Computed values

In experiments on Li (Im-3m), the volume is 21.63 Å³/atom (293 K, diffraction). Calculations on body-centered cubic lithium metal with HSE06 yield a volume per atom of 20.7 Å³ per atom.
Calculations on CaO₃Pd (No. 148) with PBEsol+DMFT yield a largest local d moment surviving at long times in the paramagnet of 0.000 Bohr magnetons and a largest unscreened (instantaneous) d-shell local moment of 1.110 Bohr magnetons.
Calculations on SSeZr₄ (No. 12) with r2SCAN yield a DOS near E_F (about ±0.4 eV) of 0.541 states/eV per atom, a highest zone-center phonon frequency of the computed cell of 288.2 cm-1 and a formation energy referenced to the P63/mmc phases of Zr₂S and Zr₂Se of 10.41 meV atom⁻¹.
Calculations on gamma′-AlPt₃ ((001) biaxial strain, ε = -3.6%) with HSE06 yield a computed bandgap energy of 0.00 eV.
With PBEsol, we obtain for TaNb3Ru2 (Amm2) a DOS near E_F (about ±0.4 eV) of 0.861 states/eV per atom, a modulus of rigidity (Hill average) of 65.64 GPa, a Young's modulus (Voigt–Reuss–Hill average) of 180.3 GPa, a highest zone-center phonon frequency of the computed cell of 251.6 cm-1, a formation energy referenced to the I4/mmm phases of Ta₂Ru and Nb₂Ru of -2.017 meV atom⁻¹ and a ν (Hill average) of 0.373.
With mBEEF, we obtain for Cu₃FeIn₂S₆ (No. 5) (remark: not the ground state) a computed bandgap energy of 0.00 eV.
With r2SCAN+SOC, we obtain for Cs₂GeHgSe₄ (No. 121) a volume per atom of 33.2 Å³ per atom.
Measurements on unstrained SiO2 (rutile (stishovite), P42/mnm) find a highest zone-centre phonon of 967 cm⁻¹ (Raman scattering). With PBEsol, we obtain for silicon dioxide (No. 14) ((001) biaxial strain, ε_∥ = -2.4%, ε_⊥ = 0) (remark: without LO-TO splitting) an ω_max(Γ) of 1175 cm-1.
Calculations on Ir₂MoTi₃ (No. 65) ((001) biaxial strain, ε = +1%) with r2SCAN+SOC yield a DOS near E_F (about ±0.2 eV) of 0.334 states/eV per atom, a strain energy E_s of 3.437 meV atom⁻¹ and an average in-plane stress (tensile positive) of 3.835 GPa.
Calculations on BaCl₆LaNa (No. 143) (constrained to the NaBaLaBr₆ lattice) with HSE06 yield a computed minimum direct band gap of 6.033 eV.
Calculations on SrMoF6 (P312) with PBEsol yield a largest local magnetic moment (spin contribution) of 1.234 Bohr magnetons.
With TASK, we obtain for bcc vanadium (uniaxial strain ∥ [111]: +1.5%) a product of resistivity and electron mean free path along the c direction of 3.411 10⁻¹⁶ Ω m².
Calculations on BHfSTi (No. 186) with mBEEF yield a computed bandgap energy of 0.00 eV.
With HISS, we obtain for Ti4IrAg (P4/mmm) a computed bandgap energy of 0.00 eV.
With TPSS, we obtain for RbKAu2C4 (P-4m2) a volume per atom of 27.7 Å³ per atom.
Calculations on GaNbO4 (C2/m) with PBEsol yield a computed bandgap energy of 3.60 eV.
Calculations on CdF₄Sr (No. 88) with r2SCAN yield a formation energy from the elements of -3.35 eV per atom.
Calculations on NbPd₄ (No. 87) ((001) biaxial strain, ε = -1.5%) with r2SCAN yield an out-of-plane strain normal to (001) of 2.033 %.
With GFN1-xTB (tight binding), we obtain for CGe₈Si (No. 44) ((001) biaxial strain, ε = -3.6%) a volume per atom of 20.8 Å³ per atom.
In experiments on AlAs (F-43m), the band gap is 2.17 eV (300 K, indirect). With DD-RSH-CAM, we obtain for wurtzite aluminum arsenide a computed bandgap energy of 2.45 eV.
With HSE06, we obtain for BrCl₂Cs₃H₃Rb₃ (No. 8) (remark: doubtful: it includes the strain energy of another functional's geometry) a formation energy referenced to the R3m phases of CsRbHCl and CsRbHBr of 1.332 meV atom⁻¹.
Experiment gives La2O3 (Ia-3) a volume of 18.62 Å³/atom (diffraction). With WC, we obtain for hexagonal La2O3 (P-3m1) a volume per atom of 16.1 Å³ per atom.
With PBEsol, we obtain for Ba₂CdS₄Sr (No. 65) (remark: doubtful) a direction-averaged hole mass m_h (harmonic mean) of 0.523 m0.
Calculations on Al₃AsInSb₃ (No. 156) with PBEsol yield a volume per atom of 28.8 Å³ per atom.
With PET-OMAD-S (machine-learned potential), we obtain for Ca₃S₄Sr (No. 123) a modulus of rigidity (Hill average) of 37.66 GPa, a Young's modulus (Voigt–Reuss–Hill average) of 92.54 GPa, an elastic constant C11 of 104.3 GPa, an elastic constant C12 of 45.40 GPa, an elastic constant C13 of 20.79 GPa and an elastic constant C33 of 128.9 GPa.
With r2SCAN+rVV10, we obtain for Ge₂SeTe (No. 160) (uniaxial strain ∥ [11̄00]: +1.5%) (remark: without LO-TO splitting) an ω_max(Γ) of 216 cm-1.
Calculations on Au₂V₃Zr₃ (No. 155) with HSE06 yield a volume per atom of 17.6 Å³ per atom.
With PET-MAD-S 1.6 (machine-learned potential), we obtain for AlB₂GaN₄ (No. 160) a softest optical mode frequency at q = 0 (negative if unstable) of 133.1 cm-1.
Calculations on Zn4SSe2Te (Pmm2) (+2.4% shear strain between [100] and [010]) with PET-MAD-S 1.6 (machine-learned potential) yield a softest optical mode frequency at q = 0 (negative if unstable) of 55.58 cm-1.
Calculations on BiInSe₂ (No. 160) with r2SCAN (remark: without LO-TO splitting) yield an ω_max(Γ) of 158 cm-1.
Calculations on zinc telluride (No. 87) with PBEsol yield a highest zone-center phonon frequency of the computed cell of 212.5 cm-1.
Calculations on Cu2InGaS4 (I-42m) with PBEsol (remark: doubtful: the gap is so narrow that the bands may be inverted) yield a direction-averaged hole mass m_h (harmonic mean) of 0.178 m0.